{"formula": "Cu1 I1 O6 Sr1", "sg": "P312, #149", "case": "+1.5% uniaxial deformation along [1-100]", "xc": "HISS", "remark": "without LO-TO splitting", "highest-frequency Γ mode without LO–TO splitting [cm⁻¹]": 776}
{"formula": "ordered Sn0.5Si0.5O2", "sg": "Cmmm, #65", "case": "under 10 GPa", "xc": "DFT-r2SCAN", "remark": "without LO-TO splitting", "highest-frequency Γ mode without LO–TO splitting [cm⁻¹]": 908}
{"formula": "trigonal BaSi2", "sg": "P-3m1", "xc": "PET-OMAD-S (machine-learned potential)", "remark": "without LO-TO splitting", "highest-frequency Γ mode without LO–TO splitting [cm⁻¹]": 412, "measured": "BaSi2 (orthorhombic, Pnma): highest zone-centre phonon = 486 cm⁻¹ (film, Raman microscopy)"}
{"formula": "Ga4 Sr1 Y1", "sg": "I-4m2, #119", "xc": "DFT-PBEsol", "remark": "without LO-TO splitting", "highest-frequency Γ mode without LO–TO splitting [cm⁻¹]": 253}
{"formula": "YAgSeS", "sg": "P3m1", "xc": "DFT-PBEsol", "remark": "without LO-TO splitting", "highest-frequency Γ mode without LO–TO splitting [cm⁻¹]": 324}
{"formula": "Al1 As1 Ga2 Sb2", "sg": "Imm2, #44", "xc": "SevenNet-0 (machine-learned potential)", "remark": "without LO-TO splitting", "highest-frequency Γ mode without LO–TO splitting [cm⁻¹]": 295}
{"formula": "ordered Hg0.5Zn0.5Te", "sg": "I-42d, #122", "xc": "HISS", "remark": "without LO-TO splitting", "highest-frequency Γ mode without LO–TO splitting [cm⁻¹]": 182}
{"formula": "Ca1 F6 Ge1", "sg": "Fm-3m, #225", "xc": "vdW-DF2", "remark": "without LO-TO splitting", "highest-frequency Γ mode without LO–TO splitting [cm⁻¹]": 614}
{"formula": "ZnRuGa", "sg": "Pmmm", "case": "on the lattice of MgRuGa", "xc": "SOGGA", "remark": "without LO-TO splitting", "highest-frequency Γ mode without LO–TO splitting [cm⁻¹]": 306}
{"formula": "As1 Bi3 Ga3 In1", "sg": "Amm2, #38", "case": "under biaxial strain of +0.5% in the (001) plane", "xc": "MACE-MPA-0+D3(BJ) (machine-learned potential)", "remark": "without LO-TO splitting", "highest-frequency Γ mode without LO–TO splitting [cm⁻¹]": 217}
{"formula": "Br1 I5 K1 Na2 Y1", "sg": "P1, #1", "case": "with the lattice vectors of Na2YAgI5Br", "xc": "DFT-PBEsol", "remark": "without LO-TO splitting", "highest-frequency Γ mode without LO–TO splitting [cm⁻¹]": 192}
{"formula": "K2MnCl4Br2", "sg": "I4/mmm", "xc": "DFT-HSE06", "remark": "without LO-TO splitting", "highest-frequency Γ mode without LO–TO splitting [cm⁻¹]": 358}
{"formula": "I1 K2 O6 Y1", "sg": "Fm-3m, #225", "case": "under biaxial strain of +3% in the (001) plane", "xc": "DFT-PBEsol", "remark": "without LO-TO splitting", "highest-frequency Γ mode without LO–TO splitting [cm⁻¹]": 746}
{"formula": "B1 YN", "case": "+3% [001] uniaxial strain, lateral dimensions fixed", "xc": "DFT-PBEsol", "remark": "without LO-TO splitting", "highest-frequency Γ mode without LO–TO splitting [cm⁻¹]": 205}
{"formula": "H2 Si1 Te1", "sg": "Cm, #8", "xc": "rVV10", "remark": "without LO-TO splitting", "highest-frequency Γ mode without LO–TO splitting [cm⁻¹]": 4238}
{"formula": "Ti2CuAl3", "sg": "R-3m", "xc": "DFT-PBEsol", "remark": "without LO-TO splitting", "highest-frequency Γ mode without LO–TO splitting [cm⁻¹]": 541}
{"formula": "ordered Sc3Ta0.5Nb0.5O", "sg": "Fm-3m, #225", "xc": "DFT-r2SCAN", "remark": "without LO-TO splitting", "highest-frequency Γ mode without LO–TO splitting [cm⁻¹]": 407}
{"formula": "NbCo2Cu", "sg": "Fm-3m", "xc": "HSE03", "remark": "doubtful: a missing or small moment may come from starting with too little spin, or none; without LO-TO splitting", "highest-frequency Γ mode without LO–TO splitting [cm⁻¹]": 253}
{"formula": "Mn2 P2 Sr1", "sg": "P-3m1, #164", "xc": "HISS", "remark": "doubtful: it relaxed to a cell whose proportions differ from the given one's by over 8%; without LO-TO splitting", "highest-frequency Γ mode without LO–TO splitting [cm⁻¹]": 284}
{"formula": "Bi2 Cu1 O6 V1", "sg": "C2/m, #12", "case": "with the lattice vectors of CuBi2MnO6", "xc": "DFT-r2SCAN", "remark": "doubtful: a control may not isolate what it is meant to, or may not be quite as described; without LO-TO splitting", "highest-frequency Γ mode without LO–TO splitting [cm⁻¹]": 701}
{"formula": "Ga6 In1 P7", "sg": "Imm2, #44", "case": "under biaxial strain of +1.6% in the (001) plane", "xc": "DFT-PBEsol", "remark": "without LO-TO splitting", "highest-frequency Γ mode without LO–TO splitting [cm⁻¹]": 371}
{"formula": "Au3 Ba2 Ga1", "sg": "Pmm2, #25", "xc": "DFT-r2SCAN", "remark": "without LO-TO splitting", "highest-frequency Γ mode without LO–TO splitting [cm⁻¹]": 174}
{"formula": "Ag1 As1 Cu2 Te4", "sg": "I-42m, #121", "xc": "DFT-PBEsol", "remark": "without LO-TO splitting", "highest-frequency Γ mode without LO–TO splitting [cm⁻¹]": 193}
{"formula": "KAg3TiSe4", "sg": "P-43m", "xc": "PET-OMat-S (machine-learned potential)", "remark": "without LO-TO splitting", "highest-frequency Γ mode without LO–TO splitting [cm⁻¹]": 309}